First-principles data

Crystal & Symmetry & Theory & Pressure coefficient dω/dp of the highest optical phonon [cm-1/GPa] & γi of the highest-frequency mode & Minimum mode Grüneisen parameter γ_min (ω ≥ 50 cm-1) & Modulus of volume elasticity [GPa] & observed \\
\hline
monoclinic ordered W0.25Mo0.75 & P2/m & r²SCAN & 2.0 & 2.16 & 0.94 & 284 & - \\
Pt2CuIn & P4/mmm & r²SCAN & 2.6 & 2.54 & 2.54 & 190 & - \\
NiCr2O4 & Ima2 & r2SCAN+U & 4.7 & 1.29 & 0.0 & 189 & NiCr2O4 (I41/amd): bulk modulus = 183 GPa (powder, 300 K, synchrotron XRD in helium-loaded diamond-anvil cell) \\